DFT results

ordered NiIn$_{0.5}$Al$_{0.5}$ in P4/mmm | DFT (LDA) | mean atomic volume: 13.1 Å³ per atom
ordered ZnSi$_{0.5}$Ge$_{0.5}$P$_{2}$ in Pc, (010) plane strained biaxially by +2.4% | PET-OMat-S+D3(BJ) (machine-learned potential) | mean atomic volume: 19.9 Å³ per atom
naquite (FeSi), at a pressure of 16 GPa | DFT (PBEsol) | mean atomic volume: 10.2 Å³ per atom
Sn in I$\bar{4}$3d | DFT (PBEsol) | mean atomic volume: 26.8 Å³ per atom; vs measured: Sn (I41/amd): volume = 27.05 Å³/atom (diffraction)
SiC in P3m1 | GFN1-xTB (tight binding) | mean atomic volume: 11.5 Å³ per atom; vs measured: SiC (51-layer polytype, R3m): volume = 10.34 Å³/atom (diffraction)
TiNbSi$_{4}$ in F222, (001) plane strained biaxially by -1.5% | PET-OMat-S (machine-learned potential) | mean atomic volume: 14.1 Å³ per atom
Cu$_{2}$IrAg in C2/m | PW91 | mean atomic volume: 14.3 Å³ per atom
GeSe$_{2}$ in P$\bar{3}$m1 | optB88-vdW | mean atomic volume: 24.2 Å³ per atom
Ge$_{3}$Sn$_{2}$C$_{3}$ in P3m1, at a pressure of 2 GPa | rev-vdW-DF2 | mean atomic volume: 15.8 Å³ per atom
SnSSe in P63mc | PET-OMat-S+D3(BJ) (machine-learned potential) | mean atomic volume: 24.2 Å³ per atom
GaBSb2 in P3m1 | PET-OMAD-S (machine-learned potential) | mean atomic volume: 22.7 Å³ per atom
GaAlNP in Cm, (001) plane strained biaxially by -0.8% | DFT (r2SCAN) | mean atomic volume: 14.9 Å³ per atom
ordered Ba$_{0.5}$Sr$_{0.5}$ZrO$_{3}$ in Cmcm | rigid-ion Morse (force field) | mean atomic volume: 14.5 Å³ per atom
SnO$_{2}$ in P4$_{1}$2$_{1}$2, at a pressure of 6 GPa | PET-OMAD-S (machine-learned potential) | mean atomic volume: 11.8 Å³ per atom; vs measured: SnO2 (P42/mnm) at ambient pressure: volume = 11.97 Å³/atom (diffraction)
Sn3Ge7 in R3m | GFN1-xTB (tight binding) | mean atomic volume: 26.7 Å³ per atom
LiMg$_{2}$Pd in Fm$\bar{3}$m | DFT (PBE) | mean atomic volume: 17.1 Å³ per atom
BaCd2P2 in P-3m1, +0.8% biaxial strain in the (0001) plane | PET-OMat-S (machine-learned potential) | mean atomic volume: 26.5 Å³ per atom
AlN in Fm$\bar{3}$m | DFT (PBEsol) | mean atomic volume: 8.3 Å³ per atom; vs measured: AlN (P63mc): volume = 10.43 Å³/atom (diffraction)
TiMo$_{2}$SnS$_{8}$ in C2/m, (001) plane strained biaxially by +0.8% | GFN1-xTB (tight binding) | mean atomic volume: 19.7 Å³ per atom
Mg3ZnO4 in Pmmm | DFT (PBEsol) | mean atomic volume: 9.4 Å³ per atom
CsRbFCl in P4mm, uniaxial [110] strain of +1% | vdW-DF-cx | mean atomic volume: 33.8 Å³ per atom
ordered Rb$_{0.5}$Li$_{0.5}$Te in P6$_{3}$/mmc | MACE-MPA-0 (machine-learned potential) | mean atomic volume: 39.3 Å³ per atom
Li in Im$\bar{3}$m | DFT (PBEsol) | mean atomic volume: 20.3 Å³ per atom; vs measured: volume = 21.61 Å³/atom (293 K, diffraction)
rocksalt GeSe in Fm$\bar{3}$m | DFT (r2SCAN) | mean atomic volume: 22.0 Å³ per atom; vs measured: GeSe (Pnma): volume = 22.57 Å³/atom (diffraction)
ordered Sc$_{0.5}$In$_{0.5}$N in P4/mmm | DFT (PBE) | mean atomic volume: 12.3 Å³ per atom
RuNiGe$_{4}$ in R$\bar{3}$m | DFT (PBE) | mean atomic volume: 16.9 Å³ per atom
InNbS$_{4}$ in I$\bar{4}$ | MACE-MPA-0 (machine-learned potential) | mean atomic volume: 29.4 Å³ per atom
Zn$_{2}$PbSn in Pm, (001) plane strained biaxially by +1% | DFT (PBE) | mean atomic volume: 23.2 Å³ per atom
Fe$_{2}$PtNi in Pmmm, uniaxial [010] strain of -1.2% | SevenNet-0 (machine-learned potential) | mean atomic volume: 12.2 Å³ per atom
CuGaCl$_{4}$ in Cmmm, at a pressure of 2 GPa | MACE-MPA-0 (machine-learned potential) | mean atomic volume: 21.0 Å³ per atom; vs measured: CuGaCl4 (P-42c) at ambient pressure: volume = 24.90 Å³/atom (288 K, diffraction)
alpha-quartz SiO$_{2}$ | DFT (r2SCAN) | mean atomic volume: 12.6 Å³ per atom; vs measured: volume = 12.56 Å³/atom (diffraction)
CsCl-type PdIn | DFT (r2SCAN) | mean atomic volume: 17.4 Å³ per atom